## K$_{2}$HgO$_{2}$ in I4/mmm, tetragonal, -0.5% uniaxial strain along [110]
DFT (PBEsol) results
lowest optical phonon at the zone centre (negative if imaginary): 81.92 cm⁻¹
mean electronic relative permittivity: 3.170
long-wavelength refractive index (mean over directions): 1.780

## Ca$_{2}$FeNbO$_{6}$ in P4/mmm, tetragonal
SevenNet-l3i5 (machine-learned potential) results
lowest optical phonon at the zone centre (negative if imaginary): -138.5 cm⁻¹

## Li$_{2}$MnCo$_{3}$O$_{8}$ in R3m, rhombohedral
PET-OMat-S (machine-learned potential) results
lowest optical phonon at the zone centre (negative if imaginary): 189.0 cm⁻¹

## Ru$_{3}$CoNi$_{4}$ in P2/m, monoclinic
SevenNet-l3i5 (machine-learned potential) results
lowest optical phonon at the zone centre (negative if imaginary): 50.33 cm⁻¹

## SnCSi in Cm, monoclinic
PET-OMat-S (machine-learned potential) results
lowest optical phonon at the zone centre (negative if imaginary): 87.22 cm⁻¹

## NbFe$_{3}$ in Fm-3m, cubic, on the lattice of NbW3
SevenNet-l3i5 (machine-learned potential) results
lowest optical phonon at the zone centre (negative if imaginary): -66.31 cm⁻¹

## InGaN$_{2}$ in P3m1, trigonal
DFT-LDA results
lowest optical phonon at the zone centre (negative if imaginary): 105.9 cm⁻¹

## wurtzite InP, -1.6% uniaxial strain along [1-100]
GFN1-xTB (tight binding) results
lowest optical phonon at the zone centre (negative if imaginary): 45.11 cm⁻¹

## Ge$_{5}$Si$_{3}$ in P3m1, trigonal
Tersoff (force field) results
lowest optical phonon at the zone centre (negative if imaginary): 78.83 cm⁻¹

## BN in P-6m2, hexagonal
GFN1-xTB (tight binding) results
lowest optical phonon at the zone centre (negative if imaginary): 10.77 cm⁻¹

## CoCu in P6$_{3}$/mmc, hexagonal
MEAM (force field) results
lowest optical phonon at the zone centre (negative if imaginary): 87.46 cm⁻¹

## cubic CaTiO$_{3}$ in Pm-3m, cubic
DFT (PBE) results
lowest optical phonon at the zone centre (negative if imaginary): -147.1 cm⁻¹
mean electronic relative permittivity: 6.306
lab value: CaTiO3 (Pnma): electronic permittivity 5.7 (single crystal, infrared reflectivity fit)

## Cd$_{2}$SSe in R3m, rhombohedral, +0.5% biaxial strain in the (0001) plane
PBE+D3 results
lowest optical phonon at the zone centre (negative if imaginary): 33.81 cm⁻¹

## Ga$_{3}$AlAs$_{4}$ in P3m1, trigonal, -1.5% uniaxial strain along [0001]
DFT (PBEsol) results
lowest optical phonon at the zone centre (negative if imaginary): 46.26 cm⁻¹

## TiIr$_{4}$Al in F-43m, cubic
MACE-MPA-0 (machine-learned potential) results
lowest optical phonon at the zone centre (negative if imaginary): -97.80 cm⁻¹

## TiCu in R-3m, rhombohedral
PET-MAD-S 1.6 (machine-learned potential) results
lowest optical phonon at the zone centre (negative if imaginary): 101.2 cm⁻¹

## PtS$_{2}$ in P-3m1, trigonal, +1.6% biaxial strain in the (0001) plane, other dimensions held
PBE+D3(BJ) results
lowest optical phonon at the zone centre (negative if imaginary): 285.6 cm⁻¹

## Na3AuO in Pm-3m
DFT (PBEsol) results
lowest optical phonon at the zone centre (negative if imaginary): 84.17 cm⁻¹
birefringence (extraordinary less ordinary index): 0.000

## SnSi$_{3}$ in P-4m2, tetragonal, -1.5% biaxial strain in the (001) plane
PET-OMat-S (machine-learned potential) results
lowest optical phonon at the zone centre (negative if imaginary): 95.70 cm⁻¹

## ZrNb$_{7}$N$_{8}$ in Cmmm, orthorhombic
PET-OMAD-S (machine-learned potential) results
lowest optical phonon at the zone centre (negative if imaginary): -225.7 cm⁻¹

## CdBr2, sheet
PBE+D3(BJ) results
lowest optical phonon at the zone centre (negative if imaginary): 71.01 cm⁻¹

## hexagonal ZnSe
DFT (PBE) results
lowest optical phonon at the zone centre (negative if imaginary): 50.89 cm⁻¹

## SiO2 in P6222, +1.5% biaxial strain in the (0001) plane, other dimensions held
PET-OMat-S (machine-learned potential) results
lowest optical phonon at the zone centre (negative if imaginary): 91.52 cm⁻¹

## Pb$_{2}$TiSnO$_{6}$ in I4/m, tetragonal
DFT (PBEsol) results
lowest optical phonon at the zone centre (negative if imaginary): -73.48 cm⁻¹
mean electronic relative permittivity: 7.141

## InAlAsSb in R3m
PBE+D3(BJ) results
lowest optical phonon at the zone centre (negative if imaginary): 44.84 cm⁻¹

## MgCd$_{2}$SeTe$_{2}$ in Cm, monoclinic, +3% uniaxial strain along [010]
DFT (PBEsol) results
lowest optical phonon at the zone centre (negative if imaginary): 40.16 cm⁻¹

## Ga$_{4}$Sb$_{3}$Bi in P-4m2, tetragonal
SevenNet-0+D3(BJ) (machine-learned potential) results
lowest optical phonon at the zone centre (negative if imaginary): 38.71 cm⁻¹

## TiS$_{2}$ in P-3m1, trigonal, +3% biaxial strain in the (0001) plane
DFT-LDA results
lowest optical phonon at the zone centre (negative if imaginary): 151.7 cm⁻¹

## In$_{3}$Al$_{3}$P$_{4}$As$_{2}$ in Cm, monoclinic
PET-OMAD-S (machine-learned potential) results
lowest optical phonon at the zone centre (negative if imaginary): 56.74 cm⁻¹

## MnFePd$_{3}$Ni$_{3}$ in P-4m2, tetragonal
PET-OMat-S (machine-learned potential) results
lowest optical phonon at the zone centre (negative if imaginary): 108.0 cm⁻¹

## rhombohedral AlF$_{3}$
DFT (PBE) results
remark: doubtful
lowest optical phonon at the zone centre (negative if imaginary): 77.72 cm⁻¹

## calcite-type AlBO$_{3}$ in R-3c, rhombohedral
DFT (PBEsol) results
lowest optical phonon at the zone centre (negative if imaginary): 314.1 cm⁻¹